| formula | symmetry | system | theory | remark | result | measured |
|---|---|---|---|---|---|---|
| scandium titanium selenide Sc2Ti2Se7 | C2/m, No. 12 | - | vdW-DF2 | - | volume 30 Å³ per atom | - |
| cotunnite HfO2 | - | -2.25% equibiaxial strain in (100), other strain components zero | HSE06@PBE | - | calculated band gap 5.0 eV | unstrained HfO2 (phase not stated): band gap = 5.8 eV (approximate value) |
| MnHg2Ga2 | Fmmm | -3.6% biaxial strain in the (001) plane | DFT (PBEsol) | not the ground state | density of states within about 0.2 eV of the Fermi level 0.531 states/eV per atom; spin polarisation near the Fermi level -93.09 %; largest spin moment on one atom 1.175 μB; energy relative to the unstrained cell 33.34 meV/atom; mean in-plane stress, positive in tension -8.019 GPa | - |
| SiSn | Imm2 | - | GFN1-xTB (tight binding) | - | shear modulus (Hill average) 18.58 GPa; Young's modulus (Hill average) 50.69 GPa; Poisson's ratio (Hill average) 0.364; Vickers hardness (empirical estimate) 2.805 GPa; longitudinal speed of sound in a polycrystal 4.519 km/s; transverse speed of sound in a polycrystal 2.089 km/s | - |
| lead zirconium titanium oxide Pb2ZrTiO6 | Pmm2, No. 25 | - | DFT-LDA | without LO-TO splitting | highest zone-center phonon frequency 741 cm⁻¹ | - |
| In2O | Pn-3m | - | DFT-LDA | - | volume 20 Å³ per atom | - |
| zinc-blende SiC | - | - | PBEsol+D3 | - | volume 10 Å³ per atom | volume = 10.35 Å³/atom (diffraction) |
| anatase-type ZrO2 | - | ε_biax = +1.5% in the (001) plane | DFT (PBEsol) | - | calculated band gap 3.7 eV | unstrained ZrO2 (phase not stated): band gap = 5.8 eV (indirect) |
| calcium zinc oxide CaZn5O6 | R3, No. 146 | - | DFT (PBEsol) | - | mean electron effective mass 0.20 electron masses | - |
| B2NSb | Cmm2, No. 35 | - | r2SCAN+D3(BJ) | - | volume 16 Å³ per atom | - |
| strontium hafnium zirconium oxide Sr2HfZrO6 | I4/m, No. 87 | - | DFT (PBEsol) | - | lowest optical phonon at the zone centre (negative if imaginary) -78.16 cm⁻¹; mean electronic relative permittivity 4.561; long-wavelength refractive index (mean over directions) 2.136; birefringence (extraordinary less ordinary index) 0.034 | - |
| B3Sb2As | Imm2, No. 44 | - | MACE-MPA-0 (machine-learned potential) | - | volume 17 Å³ per atom | - |
| Si5GeN8 | Pm, No. 6 | +2.4% axial strain in the [010] direction | PET-MAD-S 1.6 (machine-learned potential) | - | energy relative to the unstrained cell 8.361 meV/atom; uniaxial stress, positive in tension 10.46 GPa | - |
| cadmium titanium tin oxide Cd2TiSnO6 | R3, No. 146 | ε_biax = +2% in the (0001) plane | PET-OMAD-S (machine-learned potential) | - | energy relative to the unstrained cell 9.084 meV/atom; mean in-plane stress, positive in tension 5.763 GPa | - |
| LiMg2 intermetallic | P-3m1, No. 164 | +2.25% strain along [11-20], no Poisson relaxation | PBE+D3(BJ) | - | density of states within about 0.2 eV of the Fermi level 0.431 states/eV per atom | - |
| lead tin cadmium selenide Pb2SnCd2Se5 | R3m, No. 160 | - | DFT-LDA | - | formation energy -0.5 eV per atom | - |
| GeSe | - | sheet | DFT (PBE) | - | mean electron effective mass 0.32 electron masses | - |
| ThRh2 intermetallic | Fd-3m, No. 227 | - | SevenNet-0 (machine-learned potential) | - | formation energy -0.8 eV per atom | - |
| Sn7Ge | Cm | - | DFT (r2SCAN) | - | mean distance from the Ge site to its 4 nearest neighbours 2.713 Å | - |
| strontium lanthanum iron oxide SrLaFe3O7 | Cmm2, No. 35 | - | DFT (r2SCAN) | - | net magnetic moment 0.4 μB per atom | - |
| lead oxide PbO | - | atomically thin sheet, +0.5% uniaxial strain along the shortest lattice vector | DFT (r2SCAN) | - | ionization potential 5.0 eV | - |
| strontium hafnium lead oxide Sr2HfPbO6 | I4/m, No. 87 | - | DFT (PBE) | - | formation energy -2.5 eV per atom | - |
| Sr2TiMnO6 | Fm-3m | +1.2% biaxial strain in the (001) plane | MACE-MPA-0 (machine-learned potential) | - | volume 12 Å³ per atom | - |
| wurtzite InN | P63mc, No. 186 | - | B3LYP | - | calculated smallest direct gap 1.141 eV | band gap = 0.7 eV (300 K, direct) |
| In3Sc2AlN6 | P31m | on the lattice of In3AlGa2N6 | PBE0 | - | calculated smallest direct gap 3.551 eV | - |
| wurtzite AlN | - | - | TPSS | - | volume 11 Å³ per atom | volume = 10.43 Å³/atom (diffraction) |
| MnBr2 | - | sheet, +1% biaxial strain in its plane | DFT (PBEsol) | - | ionization potential 5.8 eV | - |
| platinum nickel germanide PtNi3Ge4 | P4/mmm, No. 123 | under 5 GPa pressure | RPBE | - | volume 14 Å³ per atom | - |
| scandium indium aluminum nitride ScInAlN3 | C2/c, No. 15 | - | PET-OMAD-S (machine-learned potential) | - | transverse speed of sound in a polycrystal 4.540 km/s; elastic Debye temperature 679.3 K | - |
| lanthanum ruthenium silicide LaRu3Si2 | P6/mmm, No. 191 | relaxed from P6/mmm | PW91 | - | density of states within about 0.4 eV of the Fermi level 0.834 states/eV per atom | - |
| indium gallium aluminum phosphide In3Ga2AlP6 | Cm, No. 8 | -1% axial strain in the [100] direction | DFT (r2SCAN) | - | calculated smallest direct gap 1.421 eV | - |
| Al2PAs | R3m, No. 160 | ε_biax = +2.25% in the (11-20) plane | DFT (PBEsol) | - | lattice constant a 3.995 Å; lattice constant c 19.75 Å; density 2.970 g/cm³; mean distance to the nearest neighbour 2.418 Å; shortest distance from As to its first shell of neighbours 2.448 Å; longest distance from As to its first shell of neighbours 2.497 Å | - |